Simulation summary

Mg₃CdO₄ (Cmmm) / DD-r2SCANH / computed smallest direct gap: 5.503 eV
V2Sn3S7Se3 (P3m1) / r2SCAN+D3(BJ) (remark: without LO-TO splitting) / top optical phonon: 379 cm-1
Pd₃HfSe₅ (R3) / SOGGA / energy of formation: -0.4 eV/atom
Ti₃Ni (Pm3̄n) / PET-OMat-S (machine-learned potential) / lowest optical phonon at the zone centre (negative if imaginary): 138.3 cm⁻¹
TiPd2Zn (I4/mmm) / DFT (r2SCAN) / lattice constant a: 3.953 Å / lattice constant c: 7.440 Å / density: 9.316 g/cm³ / mean distance to the nearest neighbour: 2.714 Å
Si7C (I-42m) / DFT (r2SCAN) / elastic Debye temperature: 740.4 K
A15 V₃Ge / PET-OMat-S (machine-learned potential) / lowest optical phonon at the zone centre (negative if imaginary): 120.8 cm⁻¹
A15 Nb₃Sb / DFT (PBEsol) / phonon-limited resistivity at 300 K: 58 μΩ cm; vs measured: resistivity = 72 μΩ cm (single crystal, 300 K, four-probe ac)
Sr₄Cl₃FAt₄ (I4̄2m) / r2SCAN+D3(BJ) / energy of formation: -2.6 eV/atom
Pd₂AgGa (P4/mmm) / DFT (PBEsol) / energy of formation: -0.5 eV/atom
YZr₄O₉ (P1), at 5 GPa / DFT (PBEsol) / volume: 12 Å³/atom
wurtzite beryllium telluride, +1.2% biaxial strain in the (0001) plane / DFT (PBEsol) / energy relative to the unstrained cell: 2.548 meV/atom / mean in-plane stress, positive in tension: 1.692 GPa
Nb₄AlC₂As (P6̄m2) / DFT (PBEsol) / bulk modulus: 196 GPa
Cd₅S₃SeTe (Imm2) / DFT (PBEsol) / energy of formation: -0.6 eV/atom
BaB₂HfO₆ (R3̄c) / DFT (r2SCAN) / volume: 13 Å³/atom; vs measured: BaB2HfO6 (R3c): volume = 13.00 Å³/atom (295 K, diffraction)
In₃BP₃Sb (Amm2) / GW (G0W0 from PBE) / computed band gap: 0.7 eV
MgHgGe2As4 (I-4) / PET-OMat-S (machine-learned potential) / elastic constant C44: 32.38 GPa / highest zone-centre vibration of the computed cell: 279.6 cm⁻¹ / Poisson's ratio (Hill average): 0.287 / longitudinal speed of sound in a polycrystal: 3.956 km/s / transverse speed of sound in a polycrystal: 2.161 km/s / elastic Debye temperature: 242.1 K
GaAl₃BP₅ (R3m) / DFT (r2SCAN) / volume: 19 Å³/atom
CsKRb₂Li₄Te₄ (I4mm), -1.5% biaxial strain in the (001) plane / PBEsol+D3(BJ) / computed smallest direct gap: 2.215 eV
tantalum tetraboride (TaB₄) (P6₃/mmc) / SevenNet-l3i5 (machine-learned potential) / lowest optical phonon at the zone centre (negative if imaginary): 70.41 cm⁻¹
CaIr₂SiPb (I4mm) / DFT (PBEsol) / energy of formation: -0.5 eV/atom
BaIrZnIn (R3m) / MS-B86bl / density of states within about 0.2 eV of the Fermi level: 0.655 states/eV per atom / mean Fermi velocity: 3.600 10⁵ m/s
Ti6In2O (P-3m1) / HISS (remark: without LO-TO splitting) / top optical phonon: 446 cm-1
Ge4SF6 (R3), at 4.5 GPa / N12-SX / computed smallest direct gap: 4.019 eV
NaAuS2 (Pmmm) / PET-OMat-S (machine-learned potential) (remark: without LO-TO splitting) / top optical phonon: 315 cm-1
CdZn₂SeTe₂ (P2), -1.2% uniaxial strain along [010] / hybrid DFT (HSE06) / longest distance from Te to its first shell of neighbours: 2.839 Å / mean transverse strain: 0.416 %
cadmium oxide (CdO) (Fm3̄m), -1.5% biaxial strain in the (110) plane / mBEEF / volume: 13 Å³/atom; vs measured: unstrained CdO (Fm-3m): volume = 12.94 Å³/atom (diffraction)
GaScInN₃ (Imm2) / PET-OMat-S+D3(BJ) (machine-learned potential) / volume: 11 Å³/atom
BaMgO₂ (Cmcm) / PET-OMAD-S (machine-learned potential) / mean lattice thermal conductivity at 300 K: 4.471 W/(m K) / mean lattice thermal conductivity at 300 K with a single isotope of each element: 4.516 W/(m K)
KAlSe₂ (I4̄2d) / DFT (LDA) / highest zone-centre vibration of the computed cell: 383.7 cm⁻¹
BaAgAsO₄ (Cmcm) / r2SCAN+D3(BJ)-ATM / energy of formation: -1.8 eV/atom
BaNbP2O8 (C2/m), +2.25% uniaxial strain along [100] / MACE-MPA-0 (machine-learned potential) / energy relative to the unstrained cell: 1.306 meV/atom / uniaxial stress, positive in tension: 1.199 GPa